GGA-PBE predicts that NiAs-type CrSb (spins alternating (0001) planes) has a magnetization M of 0.00 Bohr magnetons per atom.

mBJ predicts that spinel CoO4Rh2 (+2% biaxial strain in the (001) plane, other dimensions held) has a highest spin moment of any atom of 2.762 Bohr magnetons. Experimentally, unstrained CoO4Rh2 (cubic spinel, Fd-3m) has an ordered moment of 3.11 μB (for Co, 4 K, neutron powder diffraction).